Simulation summary

Task: estimate the SG4 result for Sn₂Ge₂SSe₃ (Cm) (remark: doubtful: it relaxed to a cell whose proportions differ from the given one's by over 8%).
Answer: mean atomic volume 22.9 Å3/atom

Q: What does HSE06 give for the Ca₄AuZn (110) surface (P4/mmm) (10.3 Å film)?
A: The computed VBM–CBM gap is 0.00 eV.

Q: What does PBEsol give for Bᵢ⁰ in Nb₂VPd₉ (P4/mmm) (24-atom cell, from the pure elements)?
A: The formation energy E_f is 1.12 eV.

Q: What does r2SCAN give for the PdPtSb₂ (10-10) surface (P-3m1) (10.7 Å film)?
A: The E_surf is 0.70 J m-2.

Q: What does HSE06 give for the In₃Te (110) surface (Pnma) (8.8 Å film)?
A: The computed VBM–CBM gap is 0.00 eV.

Q: What does vdW-DF3-opt2 give for K substituting for Cs in CsRbZn2P2 (P-3m1) (1 in 4)?
A: The substitutional energy is 0.12 eV.

Q: What does r2SCAN+D3(BJ) give for Sb_Nb (site 1 of 2) in Nb₃S₄ (P-3m1) (1 in 12)?
A: The substitutional energy is 4.73 eV.

Q: What does r2SCAN give for the AgCu₃In (001) surface (P-1) (12.1 Å film)?
A: The mean density of states in a window of roughly ±0.2 eV centred on EF is 0.364 states/eV per atom.

Task: estimate the PBEsol result for the (001) surface of KGaSe2 (C2/c) (21.4 Å film).
Answer: CBM depth below vacuum 2.94 eV

Task: estimate the r2SCAN result for Nb₃V₂C₂N₃ (P3m1).
Answer: a 2.917 Å and c-axis length 13.87 Å

Task: estimate the MS-B86bl result for Na₂MgIrO₄ (P2/m).
Answer: mean density of states in a window of roughly ±0.4 eV centred on EF 0.375 states/eV per atom, spin polarization around the Fermi energy -46.77 % and largest local magnetic moment (spin contribution) 0.607 μB

Task: estimate the r2SCAN result for Si_Sn in Rh₇Sn (Fm-3m) (1 in 4).
Answer: mean density of states in a window of roughly ±0.4 eV centred on EF 1.030 states/eV per atom

Q: What does HSE06 give for Ga_Si (next to 2 Si and 6 Zr) in zirconium disilicide (ZrSi₂) (C2/c) (1 in 20)?
A: The mean density of states in a window of roughly ±0.4 eV centred on EF is 0.178 states/eV per atom.

Task: estimate the v2-sregTM result for As_Co in Ta₂Co (I4/mcm) (1 in 8).
Answer: mean density of states in a window of roughly ±0.4 eV centred on EF 0.897 states/eV per atom

Task: estimate the HSE06 result for Va_Si⁰ (site 2 of 3) in Ca₂CoPt₃Si₄ (P-4m2) (30-atom cell, from the pure elements) (remark: doubtful: it includes the strain energy of another functional's geometry).
Answer: formation energy E_f 1.03 eV

Task: estimate the TASK result for Ru₂Si (Pnma).
Answer: mean density of states in a window of roughly ±0.4 eV centred on EF 0.712 states/eV per atom

Task: estimate the PET-MAD-S 1.6 (machine-learned potential) result for Ag_Ti (site 2 of 3) in MgTi₅Ni₆ (C2/m) (1 in 10).
Answer: substitutional energy 0.37 eV

Q: What does MEAM (force field) give for MnFeCoNi (P3m1)?
A: The Voigt–Reuss–Hill shear modulus is 63.86 GPa, the Hill Young's modulus EH is 171.3 GPa, the elastic stiffness coefficient c11 is 274.1 GPa, the elastic stiffness coefficient c12 is 141.6 GPa, the elastic stiffness coefficient c13 is 123.5 GPa and the elastic stiffness coefficient c33 is 298.3 GPa.
When MnFeCoNi (Fm-3m) is measured, the shear modulus is 77 GPa (polycrystal).

Task: estimate the r2SCAN+rVV10 result for Sn_Cr in Cr₂Si₂O₇ (C2/m) (1 in 6) (remark: not the ground state).
Answer: net spin magnetization integrated over the cell 14 μB and largest local magnetic moment (spin contribution) 2.575 μB

Task: estimate the r2SCAN result for a neutral vanadium-on-Mn antisite defect in a sheet of VMn₃Te₈ (36-atom cell).
Answer: WF 5.11 eV

Q: What does HSE06 give for LaPo (Fm-3m)?
A: The computed VBM–CBM gap is 0.00 eV.

Q: What does HSE12s give for the MoPt₃Ni₃ (0001) surface (P6₃/m) (10.7 Å film)?
A: The WF is 5.20 eV.

Task: estimate the EAM (force field) result for Fe₅Co₄ (I4/mmm).
Answer: lowest q = 0 optical phonon frequency ν_opt (minus sign if imaginary) 76.02 1/cm

Q: What does r2SCAN give for Hf_Zr in Zr₄CoAg (P4/mcc) (1 in 16) (remark: doubtful: the cells may differ in a second way, such as a distortion that only some of them made, so their differences needn't come from the stated change)?
A: The a is 6.623 Å, the c-axis length is 5.430 Å, the ⟨d⟩ from the doped site to its 2 NNs is 2.608 Å and the relative change in mean atomic volume is -0.220 %.

Task: estimate the HISS result for a 2D sheet of germanous oxide (GeO) (Pmn2₁) (2 layers).
Answer: CBM depth below vacuum 2.91 eV

Task: estimate the PBEsol result for Ag_Ca⁰ in Ca₃Ag₃As₂Sb (P31m) (27-atom cell).
Answer: computed ε(lowest unoccupied) − ε(highest occupied) 0.000 eV

Task: estimate the PBEsol result for Va_Ti⁰ in Hf₅ZrTi₂N₄ (P1) (36-atom cell).
Answer: mean density of states in a window of roughly ±0.4 eV centred on EF 0.528 states/eV per atom

Task: estimate the r2SCAN result for Sn_Sb in CoZnSb (F-43m) (1 in 8).
Answer: substitutional energy 0.31 eV

Task: estimate the HSE06@PBE result for the (100) face of zirconium(IV) selenide (ZrSe₂) (Pca2₁) (10.0 Å film).
Answer: computed Eg (direct) 1.937 eV
Experiment gives bulk ZrSe2 (P-3m1) a smallest direct gap of 1.61 eV.

Q: What does PBEsol give for Ag_Si in zircon-type ZrSiO₄ (1 in 6)?
A: The substitutional energy is 12.00 eV.

Q: What does r2SCAN+rVV10 give for Fe substituting for Ru (site 1 of 2) in Ba4LaRu3O12 (C2/m) (1 in 6) (remark: doubtful: it includes the strain energy of another functional's geometry)?
A: The substitutional energy is -1.20 eV.

Task: estimate the MEAM (force field) result for the MnFe₃Ni (110) surface (I4mm) (3.9 Å film).
Answer: E_surf 1.99 J m-2